Simulation summary

Q: What does PBEsol give for InSnI3 (space group C2/m)?
A: The K_0 is 13 GPa.

Q: What does PET-OMat-S (machine-learned potential) give for cubic Br6K2Re (remark: not the ground state)?
A: The volume is 34 A^3/atom.
Measurements on it find a volume of 31.65 Å³/atom (diffraction).

Q: What does HSE03 give for Al5IrRh4 (110) (space group #123) (8.4 Å film)?
A: The electron work function is 4.9 eV.

Task: estimate the r²SCAN+D4 result for Sb incorporated on the Te sublattice (Sb_Te) (site 2 of 4) in ordered Cd0.625Hg0.375Se0.25Te0.75 (space group #25) (1 in 12) (remark: doubtful: it includes the strain energy of another functional's geometry).
Answer: substitution energy 1.5 eV

Q: What does HISS give for CaPPt (11-20) (space group #187) (22.1 Å film)?
A: The electron work function is 4.1 eV.

Task: estimate the vdW-DF2 result for a 2D sheet of ordered W0.4Mo0.6S0.8Se1.2 (space group #8) (1 layer) (remark: doubtful: it includes the strain energy of another functional's geometry).
Answer: heat of formation -0.5 eV per atom

Task: estimate the PET-MAD-S 1.6 (machine-learned potential) result for Mo2NbRh (space group #40).
Answer: volume 16 A^3/atom

Q: What does PBEsol give for CSi2Sn (space group #10)?
A: The heat of formation is 0.4 eV per atom.